DFT results

With MACE-MPA-0 (machine-learned potential), we obtain for CoAl (space group R-3m) a V/N of 12.2 A^3/atom.
With DFT-PBE, we obtain for Cd$_3$ZnSe$_2$Te$_2$ (space group Cm) a V/N of 31.1 A^3/atom.
Calculations on BaSrTe$_2$ (space group P4/mmm) with PET-OMat-S+D3(BJ) (machine-learned potential) yield a V/N of 39.8 A^3/atom.
Calculations on VMn$_7$C$_2$ (space group P4/mmm) with MACE-MPA-0 (machine-learned potential) yield a V/N of 11.0 A^3/atom.
With PET-MAD-S 1.6 (machine-learned potential), we obtain for TaW$_2$MoN$_4$ (space group P3m1) a V/N of 10.2 A^3/atom.
Calculations on PtNiGe2 (space group Pmn21) with CHGNet 0.3.0 (machine-learned potential) (remark: doubtful: it relaxed to a cell whose proportions differ from the given one's by over 8%) yield a V/N of 16.0 A^3/atom.
Calculations on PtNiCu$_2$ (space group Pmm2) with MACE-MPA-0 (machine-learned potential) yield a V/N of 12.7 A^3/atom.
Measurements on YTaO4 (P2/c) find a volume of 12.22 Å³/atom (diffraction). Calculations on M'-YTaO4 (space group P2/c) with MACE-MPA-0 (machine-learned potential) yield a V/N of 12.7 A^3/atom.
Experimentally, HfO2 (P21/c) has a volume of 11.53 Å³/atom (diffraction). Calculations on monoclinic HfO2 (space group P21/c) with r2SCAN+D3(BJ) yield a V/N of 11.4 A^3/atom.
In the lab, CaBi2 (Cmcm) shows a volume of 30.82 Å³/atom (diffraction). With MACE-MPA-0 (machine-learned potential), we obtain for CaBi$_2$ (space group Cmcm) a V/N of 32.0 A^3/atom.
With DFT-PBEsol, we obtain for InAlO3 (space group C2/m) a V/N of 11.8 A^3/atom.
In experiments on GeO2 (P42/mnm), the volume is 9.22 Å³/atom (diffraction). Calculations on rutile GeO2 (space group P42/mnm) with rigid-ion Morse (force field) yield a V/N of 9.4 A^3/atom.
With PBE+D3(BJ), we obtain for NbSSe (space group R3m) a V/N of 19.6 A^3/atom.
As measured, Cu2SnS3 (Cc) has a volume of 20.06 Å³/atom (293 K, diffraction). Calculations on dicopper tin trisulfide (Cu$_2$SnS$_3$) (space group Cc) with PET-OMat-S (machine-learned potential) yield a V/N of 20.4 A^3/atom.
Calculations on Hf2ZrN2 (space group P2/m) with DFT-PBE yield a V/N of 14.1 A^3/atom.
With DFT-PBE, we obtain for Ga4AsP3 (space group P-43m) a V/N of 21.5 A^3/atom.